{"compound": "tetragonal perovskite BaTiO3", "system": "neutral O self-interstitial (O_i), supercell of 30 atoms", "method": "PBEsol", "calculated largest gap near E_F [eV]": 1.875, "calculated HOMO-LUMO gap [eV]": 1.875, "expt.": "BaTiO3 (P4mm): band gap 3.3 eV (n-type)"}
{"compound": "GeSi4C5", "space_group": "I-4m2, No. 119", "method": "r2SCAN+D3(BJ)", "calculated largest gap near E_F [eV]": 1.747, "calculated HOMO-LUMO gap [eV]": 1.747}
{"compound": "HfGeZrTiO8", "space_group": "C2, No. 5", "system": "neutral Cu interstitial (Cu_i), supercell of 24 atoms", "method": "WC", "calculated largest gap near E_F [eV]": 1.551, "calculated HOMO-LUMO gap [eV]": 0.025}
{"compound": "Mo2SSe3", "space_group": "P3m1", "system": "I substituting for Se (site 1 of 3), 1 in 12", "method": "PBE", "calculated largest gap near E_F [eV]": 0.432, "calculated HOMO-LUMO gap [eV]": 0.000}
{"compound": "low cristobalite (SiO2)", "method": "PBE", "calculated largest gap near E_F [eV]": 6.258, "calculated HOMO-LUMO gap [eV]": 6.258, "expt.": "SiO2 (phase not stated): band gap 8.6 eV"}
{"compound": "monoclinic Ga2O3", "system": "substitutional N on the O site (N_O) (site 1 of 3), substitution level 1/18", "method": "PBE0+D4", "calculated largest gap near E_F [eV]": 4.318, "calculated HOMO-LUMO gap [eV]": 4.318, "total magnetic moment per cell [Bohr magnetons]": 1, "maximum atom-resolved spin moment [Bohr magnetons]": 0.651, "expt.": "undoped Ga2O3 (β, C2/m): band gap 4.6 eV"}
{"compound": "zinc-blende AlAs", "system": "substitutional P on the As site (P_As), substitution level 1/16", "method": "HSE06@PBE", "calculated largest gap near E_F [eV]": 2.063, "calculated HOMO-LUMO gap [eV]": 2.063, "expt.": "undoped AlAs (F-43m): band gap 2.16 eV"}
{"compound": "Ga2Al3Sb5", "space_group": "Imm2", "system": "neutral Al-on-Sb antisite (next to 4 Al), 30-atom cell", "method": "r²SCAN", "calculated largest gap near E_F [eV]": 0.845, "calculated HOMO-LUMO gap [eV]": 0.000}